Computed values

[PBEsol+DMFT] Co4CuAg in P4/mmm: calculated band-gap energy = 0.00 eV
[TM] UNaO₃ in Pm3̄m: net magnetization = 0.20 μB per atom
[r²SCAN] Mg2PbHg4S7 in R3m: E_f = -0.62 eV per atom
[MACE-MPA-0 (machine-learned potential)] Ga₅Co₂Ru₃ in R3̄m: C44 = 71.94 GPa, ν (Hill average) = 0.316, longitudinal sound velocity vl (polycrystalline) = 5.466 km/s, shear sound speed (polycrystalline) = 2.837 km/s, Debye temperature derived from elastic moduli = 399.1 K
[SCAN] PdRu₃Zr₂Si₂Ge in Amm2 (remark: doubtful: it includes the strain energy of another functional's geometry): E_f = -0.75 eV per atom
[r²SCAN] Zr2CoGe2 in C2/m, at 5 GPa: calculated band-gap energy = 0.00 eV
[PBEsol] Ti₂MgC in R3̄m, under +5.4% shear between [112̄0] and [0001]: electronic DOS in a window of about ±0.2 eV centered on the Fermi energy = 0.464 states/eV per atom, average Fermi velocity = 2.859 10⁵ m/s, E_strained − E_unstrained = 2.685 meV atom⁻¹, tangential stress = 1.361 GPa
[LDA] PbPd₇ in Fm3̄m: electronic DOS in a window of about ±0.2 eV centered on the Fermi energy = 1.325 states/eV per atom
[PBEsol] AlSn₅Co₆ in Cmmm: E_f = -0.01 eV per atom
[PBEsol] CsRb2Ag3As2 in R-3m: atomic volume = 29.6 A^3/atom
[SevenNet-l3i5 (machine-learned potential)] Sn₂AgNi₃Sb in Cm, pressure: 8 GPa: atomic volume = 16.5 A^3/atom
[DD-r2SCANH] C20H8S2 in P21/c: calculated band-gap energy = 3.09 eV
[MS-PBEl] ScAgO2 in P3m1 (remark: doubtful): hole effective mass mh* harmonically averaged over directions = 5.156 m_e
[r2SCAN+D3(BJ)] HfW2O8 in P-3m1, -2% biaxial strain in the (0001) plane: calculated direct band gap = 4.088 eV
[HSE06] SrRh2SiGe in I4mm: atomic volume = 18.3 A^3/atom
[r²SCAN] Ga₅In₃C₆ in Pm: density ρ = 6.251 g cm⁻³, ⟨dNN⟩ = 2.042 angstrom, a-axis length = 6.307 angstrom, unit-cell parameter b = 3.465 angstrom, unit-cell parameter c = 9.615 angstrom, lattice parameter β (conventional cell) = 104.7 degrees
[rev-vdW-DF2] Hf₃Te₄ in R3̄m: electronic DOS in a window of about ±0.2 eV centered on the Fermi energy = 0.886 states/eV per atom
[optPBE-vdW] TaO₂ in I4₁/a: hole effective mass mh* harmonically averaged over directions = 2.233 m_e
[r²SCAN] MgHfN2 in P3m1, -0.5% biaxial strain in the (11-20) plane: E_strained − E_unstrained = 0.750 meV atom⁻¹, mean in-plane stress σ∥ (positive = tensile) = -1.952 GPa
[LDA] fluorite-type PbO₂: atomic volume = 12.1 A^3/atom [observed: PbO2 (P42/mnm): volume 13.88 Å³/atom (diffraction)]
[rSCAN] AlGa₄As₃Sb₂ in Imm2, +1.5% equibiaxial strain in (100): calculated direct band gap = 0.312 eV
[EAM (force field)] AlCu₄Ag₂ in R3m: bulk modulus B = 111 GPa
[PBEsol] RuTiHf₂ in P4/mmm, -1.5% equibiaxial strain in (001) (remark: doubtful): E_strained − E_unstrained = 5.798 meV atom⁻¹
[PBEsol+D3] Cu₃TeS₃F in R3m: E_f = -0.44 eV per atom
[r²SCAN] Zr3Co2Cu in P4/mmm: E_f = -0.16 eV per atom
[PBEsol] Zr4N2O5 in I4cm, -1% biaxial strain in the (110) plane: lowest optical-branch frequency at the BZ center (negative for an imaginary mode) = 133.8 cm-1, orientationally averaged electronic relative permittivity εr,∞ = 6.582, long-wavelength refractive index n∞ averaged over polarisation directions = 2.566
[HSE06] Al₄CdAs₂P₂S in Pm: atomic volume = 22.2 A^3/atom
[PET-OMat-S+D3(BJ) (machine-learned potential)] Ga₂SeS in R3m, (0001)-plane biaxial strain: +2%, cell clamped out of plane (remark: without LO-TO splitting): highest phonon wavenumber at q = 0 (without LO–TO splitting) = 315 cm-1 [observed: unstrained GaSe0.5S0.5 (alloy, layered hexagonal, P63/mmc): highest zone-centre phonon 340 cm⁻¹ (Raman spectroscopy)]
[r2SCAN+rVV10] Ga₂Rh₂ZrHfMg₂ in Fmm2 (remark: doubtful: it includes the strain energy of another functional's geometry): E − E(P4̄m2 order, 100% unlike pairs) = 32.58 meV atom⁻¹
[rev-vdW-DF2] tetradymite-type Bi₂Se₂Te, uniaxial strain ε = +1.2% along [0001]: CBM effective mass = 0.12 m_e
[r²SCAN] Ga3Al3Sb2PAs3 in Cm, -1.5% uniaxial strain along [100]: hole effective mass mh* harmonically averaged over directions = 0.188 m_e, E_strained − E_unstrained = 1.994 meV atom⁻¹, uniaxial stress (tension positive) = -1.706 GPa
[PBEsol+SOC] Mn₂Hg₂STe₃ in Pmmm: calculated band-gap energy = 0.00 eV